DFT results

rev-vdW-DF2 run on orthorhombic RbNaTl2OBr2 (space group Imm2, #44) finished: E_f = -1.10 eV/atom
r²SCAN+rVV10 run on tetragonal Tl2ZrBr6 (space group P4/mnc, #128) finished: E_f = -1.36 eV/atom
DFT-PBE run on tetragonal TbPd2P2 (space group I4/mmm, #139) finished: E_f = -0.96 eV/atom
r²SCAN+rVV10 run on K2Si4O9 (space group C2) finished: E_f = -2.87 eV/atom [experimental value: K2Si4O9 (P-1): formation enthalpy -4310 kJ/mol (298 K, thermochemical tables)]
BEEF-vdW run on hexagonal LiLaP (space group P63/mmc, #194) finished: E_f = -1.05 eV/atom
r²SCAN+rVV10 run on Tl3AsS4 (space group I-43m) finished: E_f = -0.33 eV/atom
DFT (r2SCAN) run on trigonal YbGaSiH (space group P3m1, #156) finished: E_f = -0.49 eV/atom
DFT (r2SCAN) run on tetragonal ThCo2P2 (space group I4/mmm, #139) finished: E_f = -1.01 eV/atom
DFT (r2SCAN) run on cubic ZrCu2Zn (space group Fm-3m, #225) finished: E_f = -0.25 eV/atom
r²SCAN+rVV10 run on WO3 (space group Pnma) finished: E_f = -2.26 eV/atom [experimental value: WO3 (P21/c): formation enthalpy -200.84 kcal/mol (298 K)]
DFT (r2SCAN) run on monoclinic vanadium diphosphide (VP2) (space group C2/m, #12) finished: E_f = -0.66 eV/atom
DFT (r2SCAN) run on orthorhombic AcRu2C2 (space group Fddd, #70) finished: E_f = -0.08 eV/atom
DFT (r2SCAN) run on Ca6GaSbO2 (space group Fm-3m) finished: E_f = -1.75 eV/atom
r²SCAN+rVV10 run on cubic Cs3TlCl4 (space group Im-3m, #229) finished: E_f = -2.04 eV/atom
DFT-PBEsol run on trigonal KRaBaPt (space group P3m1, #156) finished: E_f = -0.42 eV/atom
DFT (r2SCAN) run on rhombohedral Hf2IrAl3 (space group R-3m, #166) finished: E_f = -0.78 eV/atom